Calculated properties

1. CsCl-type PdMg (space group Pm-3m): MS2 density of states within about 0.2 eV of the Fermi level 0.439 states/eV per atom, mean Fermi velocity 5.937 10⁵ m/s
2. hcp Cu (space group P63/mmc): DFT (PBE) density of states within about 0.2 eV of the Fermi level 0.334 states/eV per atom, mean Fermi velocity 9.582 10⁵ m/s
3. Sn2Zn3SSe4 (space group Cm): DFT (PBEsol) formation energy -0.40 eV/atom
4. Y3AlO6 (space group R3): SevenNet-0 (machine-learned potential) (remark: without LO-TO splitting) highest zone-center phonon frequency 616 cm-1
5. rock-salt HgS (space group Fm-3m): DFT (r2SCAN) volume 21.1 Å³/atom; vs experiment: HgS (F-43m): volume = 25.05 Å³/atom (diffraction)
6. ordered BiTe0.5Se0.5 (space group P3m1), +2.25% biaxial strain in (0001), no Poisson relaxation: revPBE+D3(BJ) energy relative to the unstrained cell 10.01 meV/atom, mean in-plane stress, positive in tension 2.232 GPa
7. RhNiAl2 (space group P4/mmm): DFT (r2SCAN) density of states within about 0.2 eV of the Fermi level 0.406 states/eV per atom, mean Fermi velocity 4.877 10⁵ m/s
8. Mg2TiGeO6 (space group R3), +3.6% biaxial strain in the (0001) plane: DFT (PBEsol) volume 10.5 Å³/atom
9. CaZnO2 (space group R-3m): DFT (PBEsol) formation energy -2.15 eV/atom
10. ordered Sc0.5In0.5N (space group R-3m): DFT (PBE) elastic constant C13 88.18 GPa, elastic constant C33 339.4 GPa, elastic constant C44 76.33 GPa, Poisson's ratio (Hill average) 0.264, longitudinal speed of sound in a polycrystal 7.010 km/s, transverse speed of sound in a polycrystal 3.969 km/s
11. Ni4TiZrSi4 (space group Cmmm): DFT (PBE) calculated band gap 0.00 eV
12. ordered ZnSe0.5Te0.5 (space group P3m1): DFT (LDA) elastic Debye temperature 252.6 K
13. Zr2TiGeO8 (space group Cm): DFT (LDA) volume 12.8 Å³/atom
14. Ga2AlP3 (space group I-4m2), biaxial ε_∥ = -0.75%, (001) plane: DFT (PBEsol) strain normal to the (001) plane 0.704 %
15. PbHfO3 (space group P4mm): DFT (LDA) formation energy -2.80 eV/atom
16. Ga2InBN4 (space group Pm): DFT (PBEsol) mean electron effective mass 0.19 m_e
17. ReSSe (space group P63mc): optB88-vdW volume 19.3 Å³/atom
18. GaSe, two-dimensional structure, in-plane uniaxial ε = -3%, ⊥ shortest lattice translation: MACE-MPA-0 (machine-learned potential) (remark: without LO-TO splitting) highest zone-center phonon frequency 285 cm-1
19. W4S3Se5 (space group Cm): GFN1-xTB (tight binding) hole mass (harmonic mean over directions) 0.723 m_e
20. Ti4VCN4 (space group Immm), biaxial ε_∥ = +0.8%, (001) plane: MACE-MPA-0 (machine-learned potential) energy relative to the unstrained cell 2.145 meV/atom, mean in-plane stress, positive in tension 4.496 GPa
21. InF3 (space group Pm-3m): DFT (PBE) (remark: without LO-TO splitting) highest zone-center phonon frequency 512 cm-1
22. HfSiO4 (space group Fmmm), biaxial ε_∥ = +2.4%, (100) plane: MACE-MPA-0 (machine-learned potential) energy relative to the unstrained cell 10.48 meV/atom, mean in-plane stress, positive in tension 2.994 GPa
23. Li2PNbS6 (space group R3), -1% axial strain in the [1-100] direction: PBE+D3(BJ) (remark: doubtful) hole mass (harmonic mean over directions) 1.004 m_e
24. CoAgAl2 (space group P4/mmm), biaxial ε_∥ = -1.2%, (001) plane: PET-OMat-S (machine-learned potential) energy relative to the unstrained cell 0.504 meV/atom, mean in-plane stress, positive in tension -0.837 GPa
25. TaVC2 (space group R-3m): DFT (PBEsol) density of states within about 0.2 eV of the Fermi level 0.418 states/eV per atom, mean Fermi velocity 4.823 10⁵ m/s
26. perovskite-type CdVO3: DFT (PBEsol) formation energy -1.90 eV/atom
27. AgBiCl4, two-dimensional structure: HSE06@PBE electron affinity 4.23 eV
28. Si2N2O (space group Cmc21): DFT (LDA) (remark: doubtful: it includes the strain energy of another functional's geometry) formation energy -1.95 eV/atom; vs experiment: formation enthalpy = -888 kJ/mol, or -1.84 eV/atom (powder, 298.15 K, Knudsen-cell mass spectrometry)
29. low-temperature 4H-SrMnO3: PBE+U formation energy -2.51 eV/atom
30. beta-Si3N4, biaxial ε_∥ = +3%, (11-20) plane: DFT (PBEsol) mean electron effective mass 0.50 m_e; vs experiment: Si3N4 (amorphous): electron mass = 0.5 m_e (film, approximate value)
31. Sc2SeTe2, sheet, -2.4% uniaxial strain in its plane, at right angles to a shortest lattice vector: DFT (PBEsol) (remark: doubtful) ionization energy 5.16 eV
32. Sn2ZrTiO6 (space group P4/mmm): SevenNet-0 (machine-learned potential) volume 13.6 Å³/atom